DFT results

Crystal  Space group  Method  Remark  Result  measured
SrBi<sub>2</sub>O<sub>4</sub>  I4/mmm  a calculation of effective masses (r2SCAN on HSE06's structure, without spin-orbit coupling)  -  effective hole mass m<sub>h</sub>* along the direction of smallest mass 0.80 m₀; energy separation between the highest and second-highest valence bands at the VBM k-point 0.15 eV; minimum energy separation to the next conduction band for states near the CBM 2.65 eV; minimum splitting between the top two valence bands near the VBM 0.10 eV  -
NaAlMoO5  Cc  r2SCAN  -  volume 12.5 Å^3/atom  -
SrNiSi  Pnma  r2SCAN+rVV10  -  total magnetic moment per atom 0.00 Bohr magnetons per atom  -
SrN  C2/m  r2SCAN  -  total magnetic moment per atom 0.00 Bohr magnetons per atom  -
CaRh<sub>2</sub>P<sub>2</sub>  I4/mmm  r2SCAN  -  volume 15.6 Å^3/atom  -
Mo<sub>3</sub>Tc  Cmcm  r2SCAN  -  volume 15.3 Å^3/atom  -
TiGePo  I4/mmm  r2SCAN+rVV10  -  volume 22.8 Å^3/atom  -
Ag<sub>3</sub>I<sub>5</sub>  C2  r2SCAN+rVV10  -  total magnetic moment per atom 0.00 Bohr magnetons per atom  -
AcBiTe  P4/nmm  r2SCAN, for the best-conducting or the mean polarisation  -  E<sub>pl</sub> of the lowest plasmon mode (best-conducting or average polarization) 2.06 eV  -
LaAgSi<sub>2</sub>  Cmcm  linear response in PBEsol  -  electron-phonon coupling constant λ 0.26  -
PtZn4Tl6S4  P3m1  r2SCAN  -  total magnetic moment per atom 0.00 Bohr magnetons per atom  -
Zr<sub>3</sub>N<sub>2</sub>S  P6<sub>3</sub>/mmc  r2SCAN+rVV10  -  density 6.73 g/cm³; atomization energy per atom 7.02 eV atom⁻¹; D(E<sub>F</sub>) 0.25 per eV per atom  -
double perovskite Ca<sub>3</sub>WO<sub>6</sub>  -  r2SCAN  -  enthalpy of formation -3.06 eV atom⁻¹  formation enthalpy -2930 kJ/mol (298 K, thermochemical tables)
Mg₂CdMoO₆  R3  r2SCAN  -  enthalpy of formation -2.29 eV atom⁻¹  -
HgBr2  Cmc21  r2SCAN+D4  -  density 6.08 g/cm³; signed distance to the hull of all other phases (positive above) -135 meV atom⁻¹  density 6.05 g/cm³ (rhombic)
Ba<sub>2</sub>NH  R-3m  r2SCAN, of the electrons alone, at long wavelengths  -  index of refraction (n) 2.526; linear birefringence 0.132  -
LuCoC  P4<sub>2</sub>/mmc  r2SCAN+rVV10  -  density 9.64 g/cm³; signed distance to the hull of all other phases (positive above) -21 meV atom⁻¹; D(E<sub>F</sub>) 0.38 per eV per atom  -
TlCa2AsTe4  Cm  r2SCAN+rVV10  without LO-TO splitting  ω<sub>max</sub>(Γ) 204 cm⁻¹  -
Mg<sub>2</sub>IrH<sub>3</sub>  Fmm2  r2SCAN  -  enthalpy of formation -0.35 eV atom⁻¹  -
SrZnBi₂  I4/mmm  r2SCAN  -  volume 30.0 Å^3/atom  -
C15 ScAl<sub>2</sub>  Fd-3m  PBEsol  -  enthalpy of formation -0.49 eV atom⁻¹  formation enthalpy -141.6 kJ/mol (reaction calorimetry)
rock-salt NbC  -  r2SCAN+rVV10, Reuss's bound at 300 K  -  bulk modulus in the Reuss approximation at T = 300 K from the r2SCAN meta-GGA 305.8 GPa  bulk modulus 300 GPa (ultrasonic)
NbS<sub>2</sub>ICl  P-1  optB86b-vdW  -  volume 25.0 Å^3/atom  -
BaMoO<sub>4</sub>  P-6  r2SCAN  -  density 4.04 g/cm³; signed distance to the hull of all other phases (positive above) 158 meV atom⁻¹; atomization energy per atom 5.77 eV atom⁻¹  BaMoO4 (scheelite, I41/a): density 4.975 g/cm³